Simulation summary

compound	space group	experiment	method	r²SCAN bandgap excluding SOC [eV]
rutile-type O2Zr	P4_2/mnm	O2Zr (phase not stated): band gap 5.8 eV	r²SCAN	4.13
AgBi5Sr8	I-4	-	r²SCAN	0.95
Na3O8PdY3	R-3m	-	r²SCAN	1.87
O16Pb7Sr2	R-3	-	r²SCAN	0.16
C11H13NO4	P-1	-	r²SCAN	3.15
CsFSTl2	P2_1/m	-	r²SCAN	1.34
BBa3O3P	P6_3/mmc	-	r²SCAN	1.76
C9H4N3OSTl	P2_1/c	-	r²SCAN	2.07
As2F14K4Sn	P-1	-	r²SCAN	5.39
K2MgO10P2W	P4_12_12	-	r²SCAN	3.75
C6H14Cl4N2Pd	P-1	-	r²SCAN	1.84
CaCl8Li2Th	P-1	-	r²SCAN	4.70
Ba2Li4P4Sr	Immm	-	r²SCAN	0.72
CaCl4F4Sr3	P4mm	-	r²SCAN	6.30
KO8RhS2	C2/m	-	r²SCAN	1.85
Tl2HgSiF6	C2/m	-	r²SCAN	3.08
AlGaInSb3	Imm2	-	r²SCAN	0.65
Nb3O24P6Sb	Pc	-	r²SCAN	2.11
CaPb2TeO6	P21/c	-	r²SCAN	3.56
NaO12Ra4Sb3	Im-3m	-	r²SCAN	2.30
NO3Sc3	P2_1/m	-	r²SCAN	1.60
CdInAlTeSe3	P1	-	r²SCAN	1.76
ZrNCl	R-3m	band gap 2.5 eV	r²SCAN	2.06
PtSSi	Pbca	-	r²SCAN	1.39
C10H22N4O10	C2	-	r²SCAN	3.49
AtCl5K6	C2/m	-	r²SCAN	4.68
Li2O6Pb2W	P-3	-	r²SCAN	2.35
Na2ThP2	P-3m1	-	r²SCAN	1.73
K2Mg2O3	P2_1/c	-	r²SCAN	3.72
Cl8CuGa2Rb	P-3	-	r²SCAN	2.13
γ-Ca2O4Si	-	-	r²SCAN	4.80
Bi4Ca8H2O	I4/mmm	-	r²SCAN	1.03